Calculated properties

MACE-MPA-0 (machine-learned potential) run on In3AlO6 in R3, +1.5% biaxial strain in the (11-20) plane, other dimensions held finished: energy relative to the unstrained cell = 5.876 meV/atom, mean in-plane stress, positive in tension = 5.066 GPa
LDA run on W3MoSi8 in P2/m, No. 10 (remark: doubtful: it includes the strain energy of another functional's geometry) finished: formation energy = -0.50 eV/atom
PBE+D3 run on GaAlBi2 in P3m1, No. 156 finished: formation energy = 0.06 eV/atom
PET-MAD-S 1.6 (machine-learned potential) run on Ba2PbGeF12 in C2/m, No. 12 finished: volume = 14.9 Å³/atom
r2SCAN run on V3CuP4O16 in Pm finished: largest spin moment on one atom = 1.860 μB
r2SCAN run on W3Mo5N8 in C2/m, +1% uniaxial strain along [001] finished: calculated band gap = 0.00 eV
SevenNet-l3i5 (machine-learned potential) run on Ta2CuNiAl8 in P4/mmm, No. 123 finished: formation energy = -0.14 eV/atom
GW (G0W0 from LDA) run on Mg2SSe in P-4m2, No. 115 finished: calculated smallest direct gap = 4.090 eV
PBEsol run on Ba2TiSnO6 in P4/mmm, No. 123, external pressure of 4 GPa finished: volume = 13.0 Å³/atom
PBE run on Fe2PtNi5 in Cmmm, No. 65 finished: magnetic moment = 1.18 μB/atom
SevenNet-0 (machine-learned potential) run on MgCdAl4O8 in F-43m, No. 216 (remark: without LO-TO splitting) finished: highest zone-center phonon = 816 cm-1
HSE06 run on Mg3Zn5O8 in P3m1, No. 156, P3m1 site ordering, fraction of unlike pairs = 12% (remark: doubtful: it includes the strain energy of another functional's geometry) finished: energy relative to the P3m1 order with 38% unlike pairs = 3.194 meV/atom
HSE06@PBE run on Na2TaNbO6 in R3, No. 146 finished: calculated smallest direct gap = 4.508 eV
vdW-DF2 run on Li3AgAuBr5 in Imm2, No. 44 finished: formation energy = -1.30 eV/atom
PBE0 run on YScAlN3 in Amm2, No. 38, external pressure of 12 GPa finished: calculated band gap = 2.14 eV
vdW-DF-cx run on simple cubic Ge in Pm-3m finished: bulk modulus = 66 GPa [experiment: Ge (diamond, Fd-3m): bulk modulus = 75 GPa (single crystal, adiabatic)]
SevenNet-l3i5 (machine-learned potential) run on ThPd2Si2 in I4/mmm, +2.4% biaxial strain in the (001) plane finished: lowest optical phonon at the zone centre (negative if imaginary) = 58.85 cm⁻¹
PBEsol run on HfSiO4 in P2, -2.25% uniaxial strain along [010], other dimensions held finished: electron effective mass = 0.61 m_e
PBE run on T′-praseodymium cuprate, (001)-plane biaxial strain: +1% finished: volume = 13.6 Å³/atom [experiment: unstrained Pr2CuO4 (I4/mmm): volume = 13.69 Å³/atom (diffraction)]
HSE06@PBE run on Y3Si6N11 in P4bm, No. 100, (001)-plane biaxial strain: +3% finished: calculated band gap = 4.23 eV
SevenNet-0 (machine-learned potential) run on WN in P63/mmc, +0.75% uniaxial strain along [1-100] finished: volume = 10.4 Å³/atom [experiment: unstrained WN (P-6m2): volume = 10.23 Å³/atom (diffraction)]
PBE run on KLiZrS3 in Cmcm finished: calculated band gap = 1.36 eV
PBE run on nickelous oxide (NiO) in Fm-3m, No. 225 (remark: not the ground state) finished: volume = 9.4 Å³/atom [experiment: volume = 9.12 Å³/atom (diffraction)]
PBE run on GaAl2AsSb2 in P3m1, No. 156 finished: transverse speed of sound in a polycrystal = 2.695 km/s, elastic Debye temperature = 293.9 K
PBEsol run on half-Heusler niobium iron antimonide finished: calculated band gap = 0.53 eV [experiment: band gap = 0.41 eV (room-temperature FTIR reflectance)]
rigid-ion Morse (force field) run on titanium orthosilicate (TiSiO4) in P2, No. 3, (010) biaxial strain, ε∥ = +3%, ε⊥ = 0 finished: energy relative to the unstrained cell = 6.261 meV/atom, mean in-plane stress, positive in tension = 2.399 GPa
PBE+D3(BJ) run on Al2PCl2Br in P2/m, No. 10, +4.5% [001]/[010] shear strain (remark: without LO-TO splitting) finished: highest zone-center phonon = 540 cm-1
HSEsol run on Zn4SeTe3 in P3m1, No. 156 finished: calculated band gap = 1.40 eV
GW (G0W0 from PBE) run on lead(II) titanate (PbTiO3) in Pm-3m, No. 221, in the PbHfO3 lattice finished: calculated band gap = 2.48 eV
PBEsol run on Ag2TaNbO6 in R3, +2.4% biaxial strain in the (0001) plane finished: hole mass (harmonic mean over directions) = 2.158 m_e, energy relative to the unstrained cell = 9.225 meV/atom, mean in-plane stress, positive in tension = 5.204 GPa
rigid-ion Morse (force field) run on SnGeSi2O8 in C2, No. 5, (100)-plane biaxial strain: -1.2% finished: energy relative to the unstrained cell = 0.244 meV/atom, mean in-plane stress, positive in tension = -0.157 GPa
PBEsol run on Mg2SnSiO6 in R3, No. 146, uniaxial strain ε = +1.2% along [0001] finished: calculated smallest direct gap = 3.320 eV